Experiment gives undoped ZrO2 (P21/c) a band gap of 5.5 eV. At the PBE level, Nb incorporated on the Zr sublattice (Nb_Zr) in monoclinic zirconium dioxide [P2_1/c] (12.5% Nb doping) shows a calculated maximum gap around the Fermi energy of 3.019 eV and a calculated E_LUMO − E_HOMO of 0.165 eV. At the PBEsol level, rhombohedral InGaMgO4 [R3m] shows a calculated maximum gap around the Fermi energy of 2.074 eV and a calculated E_LUMO − E_HOMO of 2.074 eV. In the lab, MgZn2O3 (alloy, P63mc) shows a band gap of 3.99 eV (film, optical transmission). At the AM05 level, hexagonal MgZn2O3 [P6_3mc] shows a calculated maximum gap around the Fermi energy of 1.290 eV and a calculated E_LUMO − E_HOMO of 1.290 eV. In the lab, undoped WS2 (2H, P63/mmc) shows a band gap of 1.4 eV (bulk, indirect). At the PBE0 level, Cl substituting for S in WS2 [P63/mmc] (1 in 16) shows a calculated maximum gap around the Fermi energy of 0.794 eV, a calculated E_LUMO − E_HOMO of 0.000 eV, a net spin magnetisation per cell of 1 μ_B and a maximum atom-resolved spin moment of 0.238 μ_B.